{"compound": "hexagonal Zn2Ca2SiGe", "space_group": "P-6m2", "method": "LDA", "near-Fermi-level density of states (DOS, window half-width ≈ 0.2 eV) [states/eV per atom]": 0.227, "shear modulus (VRH average) [GPa]": 46.78, "modulus of elasticity (Hill average) [GPa]": 111.7, "stiffness matrix element C11 [GPa]": 166.0, "stiffness matrix element C12 [GPa]": 37.52, "stiffness matrix element C13 [GPa]": 33.61}
{"compound": "orthorhombic zinc germanium diarsenide", "space_group": "Pna2_1", "method": "r2SCAN", "theoretical lowest direct bandgap [eV]": 0.680, "observed": "ZnGeAs2 (I-42d): band gap = 1.15 eV"}
{"compound": "triclinic Al2Ag2Se2TeS", "space_group": "P1", "system": "under an applied pressure of 6 GPa", "method": "r2SCAN", "theoretical band gap [eV]": 1.92}
{"compound": "InGaBP3", "space_group": "P3m1", "system": "-0.5% biaxial strain in the (0001) plane", "method": "MN15", "theoretical lowest direct bandgap [eV]": 2.575}
{"compound": "SrC2", "space_group": "P42/mnm", "method": "LDA", "lowest zone-center optical phonon frequency (negative if imaginary) [cm-1]": -98.97}
{"compound": "BiSeO", "space_group": "I4/mmm", "method": "PBEsol", "remark": "doubtful: the gap is so narrow that the bands may be inverted", "conduction-band effective mass [m0]": 0.25}
{"compound": "cubic calcium fluorotitanate", "space_group": "Fm-3m", "system": "+2% strain along [110], no Poisson relaxation", "method": "r2SCAN", "strain energy Es [meV atom⁻¹]": 2.078, "stress along the uniaxial loading direction (positive for tension) [GPa]": 1.865}
{"compound": "triclinic GaIn5As3PSb2", "space_group": "P1", "system": "+2.4% (010) biaxial strain", "method": "r2SCAN", "theoretical band gap [eV]": 0.00}
{"compound": "monoclinic In4BAs2PSb2", "space_group": "Cm", "system": "-2.4% (001) biaxial strain", "method": "HSE12s+SOC", "cell volume per atom [Å³/atom]": 25.8}
{"compound": "hexagonal Mg5Sr", "space_group": "P6/mmm", "method": "PBEsol", "lowest zone-center optical phonon frequency (negative if imaginary) [cm-1]": 46.36}
{"compound": "L12 CuPt3", "space_group": "Pm-3m", "method": "HSE06", "theoretical band gap [eV]": 0.00}
{"compound": "monoclinic AlAgCsF6", "space_group": "C2", "method": "r2SCAN+rVV10", "near-Fermi-level density of states (DOS, window half-width ≈ 0.2 eV) [states/eV per atom]": 0.619}
{"compound": "orthorhombic Al5As2Sb3", "space_group": "Imm2", "method": "PET-OMAD-S (machine-learned potential)", "Debye temperature ΘD from the average sound velocity [K]": 307.2}
{"compound": "monoclinic Ca5Sr3As4", "space_group": "C2", "system": "sheared by +3.38% between the [010] and [001] axes", "method": "SOGGA", "strain energy Es [meV atom⁻¹]": 2.203, "shear stress σs [GPa]": 0.744}
{"compound": "hexagonal GaIn2ScO6", "space_group": "P-6m2", "method": "PBEsol", "shear modulus (VRH average) [GPa]": 67.23, "modulus of elasticity (Hill average) [GPa]": 178.7, "stiffness matrix element C11 [GPa]": 267.9, "stiffness matrix element C12 [GPa]": 160.5, "stiffness matrix element C13 [GPa]": 113.8}
{"compound": "MgZn3SeS2Te", "space_group": "Amm2", "method": "PBEsol", "shear modulus (VRH average) [GPa]": 24.69, "modulus of elasticity (Hill average) [GPa]": 65.28, "highest zone-center phonon frequency of the computed cell [cm-1]": 313.1, "ΔH_mix relative to MgZn3Se3Te (Amm2) and MgZn3S3Te (Amm2) [meV atom⁻¹]": 10.79, "Hill-averaged Poisson ratio": 0.322, "polycrystalline longitudinal sound velocity [km s⁻¹]": 4.600}